DFT results

Q: What does r2SCAN+rVV10 give for AlSiTe3 [P-31m, no. 162]?
A: The density is 4.99 g/cm³, the energy above competing phases is -15 meV/atom and the cohesive energy is 3.54 eV/atom.

Task: estimate the the study of adsorption in HSE06+D4 (starting from r2SCAN's structures) result for the (10-14) surface plane of Sc2CSe [R-3m, no. 166] (slab: large).
Answer: adsorption energy of CO by HSE06+D4 -1.91 eV

Q: What does r2SCAN+rVV10 give for BaLa2ZnS5 [I4/mcm, no. 140]?
A: The density is 4.93 g/cm³, the energy above competing phases is -23 meV/atom and the cohesive energy is 5.27 eV/atom.

Task: estimate the r2SCAN+rVV10 result for Pd5GeSb [P63cm, no. 185].
Answer: magnetic moment 0.00 μB per atom

Q: What does DFT-r2SCAN give for Sr2Fe2O7 [Fd-3m]?
A: The volume is 11.9 Å³ per atom.

Task: estimate the r2SCAN+rVV10 result for hcp zinc.
Answer: bulk modulus 88 GPa
As measured, it has a bulk modulus of 59.8 GPa (hcp).

Q: What does r2SCAN+rVV10 give for ZnGa3ON3 [P3m1, no. 156]?
A: The formation energy is -0.95 eV per atom.

Q: What does DFT-r2SCAN give for Hf2SnN MAX phase [P63/mmc, no. 194]?
A: The formation energy is -1.09 eV per atom.

Task: estimate the DFT-r2SCAN result for the (10-12) surface plane of hafnium tin carbide MAX phase [P63/mmc, no. 194].
Answer: surface energy 1.93 J/m²

Q: What does r2SCAN+U give for Li2FeScSi4O12 [C2, no. 5]?
A: The density is 3.23 g/cm³ and the energy above competing phases is 2 meV/atom.

Q: What does DFT-r2SCAN give for ZrRh3Ge2 [P63/mmc, no. 194]?
A: The density is 9.87 g/cm³, the energy above competing phases is -5 meV/atom, the cohesive energy is 5.77 eV/atom and the states at Fermi level is 0.29 per eV per atom.

Q: What does DFT-r2SCAN give for the (101) surface of Ti2Ge3 [Cmce]?
A: The adsorption energy of whole H2 in r2SCAN is -0.37 eV.

Q: What does DFT-r2SCAN give for ThSbSe [P4/nmm, no. 129]?
A: The magnetic moment is 0.00 μB per atom.

Task: estimate the an optimally tuned hybrid (PBE-based) result for Zn3BeS4 [R3m, no. 160].
Answer: tuned share of exact exchange at short range 34.2 % and spread of the Wannier function that it's tuned on 2.01 Å²

Q: What does DFT-r2SCAN give for K2Ni2C12O12·2H2O [P21/c, no. 14]?
A: The shear modulus is 24 GPa and the Young's modulus is 64 GPa.

Q: What does the study of doping limits (r2SCAN+rVV10, against HSE06's band edges) give for GeAs2Se4 [Cm, no. 8]?
A: The p-type doping limit above the valence-band top is 0.27 eV and the n-type doping limit below the conduction-band bottom is 0.88 eV.

Task: estimate the DFT-r2SCAN result for HfCo3B2 [P6/mmm, no. 191].
Answer: density 10.40 g/cm³, energy above competing phases 47 meV/atom, cohesive energy 5.98 eV/atom and states at Fermi level 0.33 per eV per atom

Task: estimate the DFT-r2SCAN result for Zr5Co2 [C2/c].
Answer: volume 19.7 Å³ per atom

Q: What does DFT-HSE06 give for CuAlTe2 (copper aluminum ditelluride) [I-42d, no. 122]?
A: The complexity factor of the holes in HSE06 is 1.1, the hole mass in HSE06, in the lightest direction is 0.43 mₑ, the hole mass in HSE06, in the heaviest direction is 0.53 mₑ, the least vertical distance from the holes' band to the next, near its edge, in HSE06 is 0.01 eV, the assured complexity factor of the holes in HSE06 is 1.1 and the assured density-of-states mass of the holes in HSE06 is 0.52 mₑ.

Task: estimate the the study of adsorption in HSE06 (starting from r2SCAN's structures) result for the (111) surface plane of Zr4Zn2S [Fd-3m, no. 227].
Answer: adsorption energy of H by HSE06 -1.28 eV, adsorption energy of N by HSE06 -2.76 eV and adsorption energy of H less that of N by HSE06 1.49 eV

Q: What does r2SCANh give for MgZn2Se3 [Cc, no. 9]?
A: The volume is 23.9 Å³ per atom.

Q: What does DFT-r2SCAN give for the (10-10) surface plane of Ba3AgN [P63/mmc, no. 194]?
A: The surface energy is 0.27 J/m².

Task: estimate the DFT-r2SCAN result for the (011) surface of MnP-type IrSi [Pnma].
Answer: work function 4.82 eV
In experiments on IrSi (Pnma), the work function is 5.08 eV (photoemission in UHV).

Task: estimate the DFT-r2SCAN result for La2Zn6Si3 [P-62m].
Answer: formation energy -0.48 eV per atom